With DFT-r2SCAN, we obtain for InHfB (space group C2/m) a magnetization M of 0.00 μB/atom.
Calculations on copper dissolved at low concentration in Co8Fe3Ti2Si3 (space group P4/mmm) with DFT-r2SCAN yield an enthalpy of solution of Cu of -0.01 eV, a Cu dissolution enthalpy under solute-saturated conditions of -0.01 eV, a relaxation volume of the Cu solute of -3.8 Å3 and a ΔH_sol(saturation) − ΔH_sol(elemental reference) of 0.00 eV.
Calculations on ordered Ge0.2Si0.8C (space group I-4) with DFT-r2SCAN yield a magnetization M of 0.00 μB/atom.
With DFT-r2SCAN, we obtain for W4Sc2SrSb (space group Cmcm) an atomic volume of 21.9 A^3/atom.
Calculations on Mg3CaTe4 (space group R-3m) with r2SCAN+rVV10 yield an enthalpy of formation of -1.22 eV per atom.
Calculations on HfMnLi2O4 (space group P4_122) with r2SCAN+U yield a mass density of 6.25 g/cm3 and an energy above the lowest-energy combination of other phases of 13 meV per atom.
With DFT-r2SCAN, we obtain for CoThC (space group P4_2/mmc) an atomic volume of 16.6 A^3/atom.
Calculations on the (0001) facet of trigonal YOF with DFT-r2SCAN yield a γ_surf of 0.52 J/m^2.
With DFT-r2SCAN, we obtain for the (10-10) surface of wurtzite CdO (space group P63mc) (on: cation) (remark: with the NH3 split) an E_ads (NH3, metal/metalloid ion site) of -1.10 eV.
Calculations on Al7RbO2N6 (space group I-4m2) with r2SCAN+rVV10 yield a theoretical bandgap energy of 4.13 eV.
With r2SCAN+rVV10, we obtain for TiSi7C8 (space group F-43m) an incompressibility of 218 GPa.
Calculations on AuSr4NaS4 (space group Cmcm) with DFT-HSE06 yield a theoretical bandgap energy of 0.00 eV.
Calculations on MoSeS (space group Cm) with DFT-HSE06 yield a theoretical bandgap energy of 1.57 eV. Experimentally, MoSeS (P3m1) has an optical gap of 1.68 eV (film, 1 layer, photoluminescence).
Calculations on NiTc3 (space group P6_3/mmc) with DFT-r2SCAN yield an incompressibility of 307 GPa.
With DFT-r2SCAN, we obtain for Ti4Ge3 (space group I-43d) an incompressibility of 136 GPa.
With r2SCAN+rVV10, we obtain for Ga13Co3K2 (space group Pmma) an atomic volume of 17.9 A^3/atom.
With DFT-r2SCAN, we obtain for Mo3YO6 (space group P-1) an atomic volume of 12.2 A^3/atom.
With DFT-r2SCAN, we obtain for La4C9 (space group R3c) an elastic shear modulus of 43 GPa and a Young's modulus of elasticity of 112 GPa.
With DFT-r2SCAN, we obtain for Ni2NdGe2 (space group I4/mmm) an atomic volume of 16.7 A^3/atom.
With r2SCAN+rVV10, we obtain for GaLiSe2 (space group P-4m2) an enthalpy of formation of -1.02 eV per atom.
Calculations on Cu2MgSiS4 (space group I-42m) with r2SCAN+rVV10 yield an atomic volume of 18.4 A^3/atom. Experimentally, Cu2MgSiS4 (Pmn21) has a volume of 18.83 Å³/atom (293 K, diffraction).
Calculations on AuAg2Ti (space group P4/nmm) with DFT-r2SCAN yield a mass density of 11.18 g/cm3, an energy above the lowest-energy combination of other phases of 49 meV per atom, a cohesive energy of the solid of 3.65 eV per atom and a DOS at the Fermi level of 0.38 per eV per atom.
With DFT-r2SCAN, we obtain for TcMoW2TaO15 (space group P-1) an incompressibility of 35 GPa.
With r2SCAN+rVV10, we obtain for the (0001) facet of Ga2MgLuSrSe6F (space group P312) a γ_surf of 0.52 J/m^2.
With DFT-r2SCAN, we obtain for the (001) surface of Al2O3 (space group C2/c) a γ_surf of 1.34 J/m^2. Experiment gives Al2O3 (phase not stated) a mean surface energy of 0.905 J/m² (polycrystal).
Calculations on the (001) facet of InSbS4 (space group P2/m) with r2SCAN+rVV10 yield a γ_surf of 0.15 J/m^2.
Calculations on Ba6Ti4O15 (space group P4/nmm) with r2SCAN+rVV10 yield an atomic volume of 14.1 A^3/atom.
With r2SCANh, we obtain for Bi2Mg2Ba (space group P-3m1) an enthalpy of formation of -0.84 eV per atom.
With G0W0@r2SCAN, before the exciton, we obtain for Ac4O3I4 (space group Pmm2) a theoretical G0W0 band gap without excitonic effects of 1.23 eV.
Calculations on Sn13HgSe26 (space group P-1) with r2SCAN+rVV10 yield an incompressibility of 32 GPa.
Calculations on Ga4ZnGeSi3O15 (space group P2_1/m) (carriers: electrons) with HSE06 with spin-orbit coupling where it matters, at 300 K yield a HSE06 electron DOS mass of 0.48 m_0.
Calculations on Zn9Mg2GeF24 (space group C2/m) with DFT-HSE06 yield a bandgap calculated with spin–orbit coupling (SOC) of 4.80 eV, a mass density of 4.50 g/cm3 and an energy above the lowest-energy combination of other phases of 32 meV per atom.